Measurements on unstrained BeO (P63mc) find a volume of 6.90 Å³/atom (diffraction). With PBE, we obtain for bromellite (BeO) ((0001) in-plane biaxial strain of -1%) a mean atomic volume of 7 Å^3/atom.
With PET-OMAD-S (machine-learned potential), we obtain for HgMg₂SeTe₂ (I4̄m2) a mean atomic volume of 31 Å^3/atom.
Calculations on GaScN₂ (P4/mmm) with PBE yield a mean atomic volume of 11 Å^3/atom.
In the lab, unstrained InP (F-43m) shows a volume of 25.41 Å³/atom (diffraction). Calculations on zincblende InP (F4̄3m) ((001) in-plane biaxial strain of -0.5%) with GFN1-xTB (tight binding) yield a mean atomic volume of 27 Å^3/atom.
With PBE, we obtain for CaSc₂NbO₆ (R32) a mean atomic volume of 13 Å^3/atom.
Calculations on TaWMo₄P₆ (Pmm2) ((010) in-plane biaxial strain of +0.8%) with PBEsol yield a mean atomic volume of 15 Å^3/atom.
Measurements on SiS2 (I-42d) find a volume of 21.34 Å³/atom (diffraction). With LDA, we obtain for SiS₂ (P4₂/mnm) a mean atomic volume of 17 Å^3/atom.
Calculations on Y₃GaP₄ (Pm3̄m) with PBEsol yield a mean atomic volume of 21 Å^3/atom.
Calculations on GaAlP₂ (P4̄m2) ((110) in-plane biaxial strain of +1.2%) with GFN1-xTB (tight binding) yield a mean atomic volume of 22 Å^3/atom.
Calculations on Si₂C₃ (R3m) (at p = 3 GPa) with r2SCAN+rVV10 yield a mean atomic volume of 9 Å^3/atom.
Calculations on LiPdGaCl₆ (P3̄1c) with PBEsol yield a mean atomic volume of 20 Å^3/atom.
With r²SCAN, we obtain for Sn2GeSiO8 (C2/m) a mean atomic volume of 10 Å^3/atom.
Experimentally, LaRh3 (R-3m) at ambient pressure has a volume of 18.06 Å³/atom (diffraction). Calculations on LaRh₃ (R3̄m) (at p = 6 GPa) with PBEsol yield a mean atomic volume of 17 Å^3/atom.
With PBEsol, we obtain for ScInAlN3 (Imm2) (+2.4% uniaxial strain along [001]) a mean atomic volume of 11 Å^3/atom.
With LAK, we obtain for Ba₂AlTaO₆ (P4/mmm) ((100) in-plane biaxial strain of +2%) a mean atomic volume of 14 Å^3/atom.
Calculations on Ba2TiTaO6 (P4/mmm) (+1.2% biaxial strain in the (100) plane) with MACE-MPA-0 (machine-learned potential) yield a mean atomic volume of 14 Å^3/atom.
Measurements on Ta (P-421m) find a volume of 18.44 Å³/atom (295 K, diffraction). With AM05, we obtain for Ta (Fm3̄m) a mean atomic volume of 18 Å^3/atom.
With LDA, we obtain for CuAu-ordered Ga₂PAs ((100) in-plane biaxial strain of +2%) a mean atomic volume of 22 Å^3/atom.
Calculations on Ta2MoHg (Fm-3m) with LDA yield a mean atomic volume of 17 Å^3/atom.
With PET-OMAD-S (machine-learned potential), we obtain for Ni₄GeSn (P6̄m2) (at p = 2.5 GPa) a mean atomic volume of 12 Å^3/atom.
In the lab, unstrained InSb (F-43m) shows a volume of 33.98 Å³/atom (diffraction). With PBE+D3(BJ), we obtain for wurtzite InSb ((112̄0) in-plane biaxial strain of -1%) a mean atomic volume of 35 Å^3/atom.
With PBEsol, we obtain for AgNbS3 (R-3) (R3 order with 38% unlike pairs) a mean atomic volume of 20 Å^3/atom.
In the lab, Al (Fm-3m) shows a volume of 16.60 Å³/atom (diffraction). With LDA, we obtain for fcc Al a mean atomic volume of 16 Å^3/atom.
With LAK, we obtain for Na₂FCl (P4/mmm) a mean atomic volume of 17 Å^3/atom.
With vdW-DF-C09, we obtain for MoSSe (P-6m2) a mean atomic volume of 19 Å^3/atom.
Experiment gives KTaO3 (Pm-3m) a volume of 12.69 Å³/atom (298 K, diffraction). Calculations on KTaO₃ (R3m) with MACE-MPA-0 (machine-learned potential) yield a mean atomic volume of 13 Å^3/atom.
Calculations on Sn3Al (P4/mmm) with PBE yield a mean atomic volume of 25 Å^3/atom.
In experiments on ZnSe (F-43m), the volume is 22.76 Å³/atom (diffraction). Calculations on ZnSe (P4/nmm) with PET-MAD-S 1.6+D3(BJ) (machine-learned potential) yield a mean atomic volume of 22 Å^3/atom.
Calculations on SnZnSeTe (R3m) with LDA yield a mean atomic volume of 25 Å^3/atom.
Calculations on RuCS (Pmn2₁) ((100) in-plane biaxial strain of -3.6%) with PBE yield a mean atomic volume of 11 Å^3/atom.
With PBEsol, we obtain for HfTiSi₄ (Amm2) a mean atomic volume of 15 Å^3/atom.
Calculations on Cd₅S₃Te₂ (I4̄m2) with Stillinger-Weber (force field) yield a mean atomic volume of 28 Å^3/atom.